Crystal & Symmetry & System & observed & Functional & Remark & Volume [Å³ per atom] \\
\hline
CsRbNa2TiTe4 & P2 & - & - & r²SCAN+D3(BJ)-ATM & - & 40.9 \\
Ge$_2$BiSbSe$_5$ & Cm & - & - & SCAN & - & 26.8 \\
C15 NbCr2 & Fd-3m & +1% biaxial strain in the (001) plane & unstrained NbCr2 (Fd-3m): volume = 14.13 Å³/atom (diffraction) & DFT-HSE06 & - & 13.5 \\
tetragonal NaGaTe2 & I4/mcm & - & - & CAM-B3LYP & - & 30.1 \\
Mg$_3$Ca & P6$_3$/mmc & - & - & mBEEF & - & 27.0 \\
MoTaNb$_2$ & Cmm2 & - & - & MACE-MPA-0 (machine-learned potential) & - & 17.6 \\
IrPbNaH$_6$ & P3m1 & - & - & DFT-r2SCAN & - & 11.8 \\
RhRu$_2$LuB$_2$ & Cmmm & - & - & PET-OMat-S (machine-learned potential) & - & 13.0 \\
Ga$_2$Al$_2$PAs$_2$Sb & P1 & - & - & DFT-PBEsol & - & 23.5 \\
TeAsCl & P6$_3$mc & - & - & rVV10 & - & 27.6 \\
AlRhTi & P6$_3$/mmc & - & - & DFT-PBEsol & - & 14.4 \\
ZnMnSi & I4/mmm & - & - & DFT-r2SCAN & - & 13.3 \\
Mg$_2$SrTeO$_6$ & R$\bar{3}$ & - & - & DFT-r2SCAN & - & 12.7 \\
YPtAuAg & I-4m2 & +0.5% uniaxial strain along [001] & - & DFT-HSE06 & - & 18.8 \\
InNiYSi$_2$ & I$\bar{4}$m2 & - & - & DFT-PBEsol & - & 17.2 \\
2H-zinc(II) sulfide & - & under 6 GPa pressure & ZnS (P63mc) at ambient pressure: volume = 19.81 Å³/atom (diffraction) & DFT-r2SCAN & - & 18.3 \\
Al5P3NSb & R3m & - & - & DFT-r2SCAN & - & 19.9 \\
Ti$_3$Si$_4$C$_7$ & R3m & - & - & BEEF-vdW & - & 11.6 \\
Ba2ZnO2Br2 & C2/m & - & - & MACE-MPA-0 (machine-learned potential) & - & 26.1 \\
MoSi & P213 & - & - & MACE-MPA-0 (machine-learned potential) & - & 14.6 \\
AcLi$_2$BSe$_2$S$_2$ & Fmm2 & - & - & DFT-PBEsol & - & 19.7 \\
Hf$_3$S$_3$SeTe$_2$ & P31m & - & - & r²SCAN+D3(BJ)-ATM & - & 26.1 \\
Y$_3$MgN & Pm$\bar{3}$m & - & - & SCAN & - & 23.0 \\
3C-SiC & F-43m & - & volume = 10.35 Å³/atom (diffraction) & DFT-PBEsol & - & 10.4 \\
SnInCu & P2$_1$/m & - & - & r²SCAN+SOC & - & 21.6 \\
RhNa$_2$CsCl$_6$ & R$\bar{3}$ & - & - & PET-MAD-S 1.6 (machine-learned potential) & - & 30.7 \\
Zn$_4$CdS$_3$Te$_2$ & Imm2 & - & - & DFT-PBEsol & - & 23.5 \\
LuIn2AuO6 & P-1 & - & - & vdW-DF-cx & - & 12.9 \\
NiScF$_6$ & R$\bar{3}$ & under 6 GPa pressure & - & DFT-PBEsol & doubtful & 10.9 \\
SnPb$_3$S$_4$ & Amm2 & (001) biaxial strain, ε = -0.8% & - & r²SCAN+rVV10 & - & 25.0 \\
Cs2AuP & Cmcm & - & - & DFT-PBEsol & - & 33.2 \\
PbCdSr$_2$Te$_4$ & P2/m & - & - & DFT-PBEsol & - & 33.3 \\